First-principles data

| Compound | Symmetry | System | measured | Method | Theoretical band gap E$_{g}$ [eV] |
|---|---|---|---|---|---|
| AlZr | P4/mmm | - | AlZr (Cmcm): band gap 0 eV (metallic, no gap) | r²SCAN | 0.0 |
| HfS$_{2}$ (hafnium disulphide) | P6$_{3}$mc | - | HfS2 (P-3m1): band gap 1.96 eV | HSE06@PBE | 1.9 |
| cubic perovskite strontium stannate | - | at 10 GPa | SrSnO3 (Pnma) at ambient pressure: band gap 4.16 eV | GW (G0W0 from PBE) | 3.8 |
| PbGeCO$_{6}$ | P2 | at 5 GPa | - | HSE06 | 2.5 |
| Ag1 As2 Cu1 S2 | Pmn21, #31 | under uniaxial strain of -1.5% in the [100] direction | - | PBE+D3 | 0.0 |
| Zr$_{2}$N$_{2}$S | P6$_{3}$/mmc | - | Zr2N2S (P63/mmc): optical gap 2.9 eV (film, nanostructure, 99 nm, ellipsometry) | GGA-PBEsol | 0.5 |
| Bi$_{5}$Sb$_{3}$Se$_{12}$ | Pm | - | - | PW91 | 0.9 |
| MoRe$_{2}$O$_{9}$ | P4/mmm | - | - | revPBE+U | 0.0 |